Calculated properties

Compound; Symmetry; Method; Remark; Result; experiment
Al2Mg6Ba; P4/mmm, tetragonal; r²SCAN; -; "electric field gradient Vzz at Ba 4.55 ×10²¹ V/m²; asymmetry parameter η of the Ba EFG tensor 0.00; modulus of the barium nuclear quadrupole coupling e²Qq/h 26.0 MHz; highest-frequency Ba NQR line 13.0 MHz; electric field gradient Vzz at Al 0.84 ×10²¹ V/m²; asymmetry parameter η of the Al EFG tensor 0.00"; -
Sr3SiH2; Cmcm, orthorhombic; r²SCAN+rVV10; -; "Bader volume averaged over Sr sites 22.1 Å3; Bader volume averaged over Si sites 59.3 Å3; Bader volume averaged over H sites 12.0 Å3"; -
RhRaLiF6; P312, trigonal; r²SCAN; -; energy separation ΔE to the next valence band 0.00 eV; -
USrTl2Br8; P-1, triclinic; r²SCAN+U; -; "absolute local spin moment on U including SOC 1.85 μ_B; total spin moment (SOC included) 1.90 μB per formula unit"; -
Ni15Fe4Hf; P4/mmm, tetragonal; r²SCAN; -; "Bader volume averaged over Hf sites 11.7 Å3; Bader volume averaged over Fe sites 10.2 Å3; Bader volume averaged over Ni sites 11.5 Å3"; -
Mg2BaSe3; Immm, orthorhombic; r²SCAN+rVV10; -; "mean Bader effective charge QB of Ba 1.49 e; mean Bader effective charge QB of Mg 1.67 e; mean Bader effective charge QB of Se -1.61 e"; -
SrSeO3; P21/m; r²SCAN; -; electronic band gap at the r2SCAN level without SOC 4.23 eV; -
AgRbF4; I4/mcm, tetragonal; r²SCAN; -; "electric field gradient Vzz at Rb -2.75 ×10²¹ V/m²; asymmetry parameter η of the Rb EFG tensor 0.00; modulus of the rubidium nuclear quadrupole coupling e²Qq/h 8.89 MHz; highest-frequency Rb NQR line 4.44 MHz; electric field gradient Vzz at Ag -18.2 ×10²¹ V/m²; asymmetry parameter η of the Ag EFG tensor 0.09"; -
CuBiFr2Br6; Fm-3m, cubic; r²SCAN+rVV10; -; "Bader volume averaged over Fr sites 41.9 Å3; Bader volume averaged over Bi sites 22.2 Å3; Bader volume averaged over Cu sites 12.8 Å3; Bader volume averaged over Br sites 35.6 Å3"; -
Mn5Rh6Al; Immm; r²SCAN; -; "Bader volume averaged over Mn sites 10.4 Å3; Bader volume averaged over Rh sites 18.1 Å3; Bader volume averaged over Al sites 5.7 Å3"; -
ZnPdTi; P-62m, hexagonal; r²SCAN; -; magnetic moment per atom 0.22 μ_B/atom; -
Al16Fe3Y4; P4/mmm, tetragonal; r²SCAN; -; formation enthalpy -0.38 eV atom⁻¹; -
NbTaCTe2; P3m1, trigonal; r²SCAN+rVV10; -; density of states at the Fermi level with spin-orbit coupling 0.18 per eV per atom; -
AuZr2Mg; P4mm, tetragonal; r²SCAN; -; "Bader volume averaged over Mg sites 9.3 Å3; Bader volume averaged over Zr sites 22.0 Å3; Bader volume averaged over Au sites 29.5 Å3"; -
La6AsP3Se2; C2/m; r²SCAN+rVV10; -; "imaginary dielectric function ε2 (interband only) at 3 eV 5.9; imaginary dielectric function ε2 (interband only) at 5 eV 7.8"; -
CrCaC; P4/nmm, tetragonal; r²SCAN+rVV10; -; calculated band-gap energy 0.00 eV; -
CoLi2GeS4; Pc, monoclinic; r²SCAN; -; S 3p-band center vs. VBM (occupied states) -2.54 eV; -
Mg2Rh5GaSi2; P4/mbm; r²SCAN; metallic, and in good metals electrons carry most of the heat; "B/G ratio 2.76; longitudinal sound velocity 5.71 km s⁻¹; speed of sound (transverse waves) 2.82 km s⁻¹; average speed of sound 3.17 km s⁻¹; Debye temperature (ΘD) 387 K; lower limit of lattice thermal conductivity 1.1 W/(m·K)"; -
Ta4CoAs; I422; r²SCAN; -; magnetic moment per atom 0.00 μ_B/atom; -
Na2Mg(SO4)2·4H2O; P21/c; r²SCAN; -; "shear modulus 22.7 GPa; elastic modulus (E) 56.8 GPa; Poisson's ratio 0.25; ρ 2.27 g cm⁻³; bulk modulus 37.5 GPa; AU 0.31"; density = 2.23 g/cm³ (blödite), bulk modulus = 36 GPa (by x-ray diffraction under pressure, on a single crystal)
Al4Zn4Mg5; I4/m, tetragonal; r²SCAN; -; "occupation n_3d per Zn atom 10; normalized first moment of the occupied Zn 3d projected density of states about EF -7.87 eV; occupation n_3p per Al atom 2.9; normalized first moment of the occupied Al 3p projected density of states about EF -3.89 eV"; -
In5RhLu; P4/mmm, tetragonal; r²SCAN; -; formation enthalpy -0.47 eV atom⁻¹; -
Th2Zn17; R-3m; r²SCAN; -; calculated band gap with SOC 0.00 eV; -
Ta2MgO6; Pbcn, orthorhombic; r²SCAN shifted to the HSE06 gap; -; "refractive index at 589 nm for light polarized along a 2.07; n (E ∥ b, λ = 589 nm) 2.04; refractive index along the c axis at 589 nm 2.12"; Ta2MgO6 (P42/mnm): refractive index = 2.07 (in the basal plane, direct focusing in a polarizing microscope), refractive index = 2.18 (along c, direct focusing in a polarizing microscope)